Simulation summary

orthorhombic TiZrHf2O8 [C222, orthorhombic], +1.5% biaxial strain parallel to (001)
functional: r2SCAN meta-GGA
mean atomic volume: 13.6 Å3/atom

hexagonal ZrHf2Y [P-6m2, hexagonal], pressurized to 1 GPa
functional: DFT (PBEsol)
mean atomic volume: 23.3 Å3/atom

ZrTi3O8 [P2/m], +1.5% biaxial strain in the (100) plane
functional: PET-OMAD-S (machine-learned potential)
mean atomic volume: 11.0 Å3/atom

orthorhombic MoW4V3Zr2 [Cmm2, orthorhombic], +2% axial strain in the [010] direction
functional: r2SCAN meta-GGA
mean atomic volume: 16.2 Å3/atom

Cu3SbSe4 [R3m], at 3 GPa
functional: PET-MAD-S 1.6 (machine-learned potential)
mean atomic volume: 21.6 Å3/atom
experiment: Cu3SbSe4 (I-42m) at ambient pressure: volume = 22.59 Å³/atom (diffraction)

ZrSn2GeSi2N8 [Pm], -3% uniaxial strain along [001]
functional: DFT-LDA
mean atomic volume: 13.4 Å3/atom

trigonal ordered Mg0.25Zn0.75O [P3m1, trigonal], +0.5% biaxial strain parallel to (0001)
functional: rigid-ion Morse (force field)
mean atomic volume: 11.8 Å3/atom

high-temperature tetragonal niobium oxide phosphate, -2% biaxial strain parallel to (001)
functional: PET-OMat-S (machine-learned potential)
mean atomic volume: 12.6 Å3/atom
experiment: unstrained NbPO5 (P4/n): volume = 11.97 Å³/atom (diffraction)